Task: estimate the GGA-PBE result for B2 MnZn (space group Pm-3m) (-1.2% biaxial strain in the (001) plane).
Answer: volume 14 Å³/atom
When unstrained MnZn (Pm-3m) is measured, the volume is 14.47 Å³/atom (diffraction).